First-principles data

GeSi2O6 (C2) was studied in rigid-ion Morse (force field) (remark: without LO-TO splitting), where its highest zone-center phonon frequency equals 1048 cm-1.
Within CHGNet 0.3.0 (machine-learned potential), InGaPSb (Pmm2) (remark: doubtful: it relaxed to a cell whose proportions differ from the given one's by over 8%; without LO-TO splitting) is found to have a highest zone-center phonon frequency of 213 cm-1.
P (Cmce) (at 0.5 GPa) was studied in LDA (remark: without LO-TO splitting), where its highest zone-center phonon frequency equals 454 cm-1. In the lab, P (orthorhombic A17 black phosphorus, Cmce) at ambient pressure shows a highest zone-centre phonon of 467 cm⁻¹ (Raman).
Within RPBE, PdSi (F-43m) (at 12 GPa) (remark: without LO-TO splitting) is found to have a highest zone-center phonon frequency of 374 cm-1.
Within GGA-PBEsol, SrCo2 (Fd-3m) (on the lattice of SrRh2) (remark: without LO-TO splitting) is found to have a highest zone-center phonon frequency of 176 cm-1.
Hf2Ag (I4/mmm) (+1.5% biaxial strain in the (001) plane) was studied in GGA-PBEsol (remark: without LO-TO splitting), where its highest zone-center phonon frequency equals 161 cm-1.
Within SevenNet-l3i5 (machine-learned potential), TiHfCO (R3m) (remark: without LO-TO splitting) is found to have a highest zone-center phonon frequency of 636 cm-1.
Mg4AlNbO8 (I-4) was studied in GGA-PBE (remark: without LO-TO splitting), where its highest zone-center phonon frequency equals 815 cm-1.
Within MACE-MPA-0 (machine-learned potential), SiGe9 (R3m) (remark: without LO-TO splitting) is found to have a highest zone-center phonon frequency of 345 cm-1.
Within PET-OMat-S (machine-learned potential), Sc7InN8 (C2/m) (remark: without LO-TO splitting) is found to have a highest zone-center phonon frequency of 620 cm-1.
CuAu-type InGaP2 was studied in PW91 (remark: without LO-TO splitting), where its highest zone-center phonon frequency equals 330 cm-1. Measurements on InGaP2 (alloy, F-43m) find a highest zone-centre phonon of 372 cm⁻¹ (infrared transmission).
Within MACE-MPA-0 (machine-learned potential), Sc2GaAlO6 (R3) (remark: without LO-TO splitting) is found to have a highest zone-center phonon frequency of 652 cm-1.
Ag4HfSe2S2 (P-42_1m) was studied in SevenNet-0 (machine-learned potential) (remark: without LO-TO splitting), where its highest zone-center phonon frequency equals 340 cm-1.
Within r2SCAN+rVV10, ZrSe2 (P-3m1) (on the lattice of PtSe2) (remark: doubtful: it relaxed to a cell whose proportions differ from the given one's by over 8%; without LO-TO splitting) is found to have a highest zone-center phonon frequency of 269 cm-1.
Within PET-OMAD-S (machine-learned potential), GeGaSbS4 (I-4m2) (remark: without LO-TO splitting) is found to have a highest zone-center phonon frequency of 243 cm-1.
Within MACE-MPA-0 (machine-learned potential), GeIn2S2Te2 (I-4m2) (remark: without LO-TO splitting) is found to have a highest zone-center phonon frequency of 205 cm-1.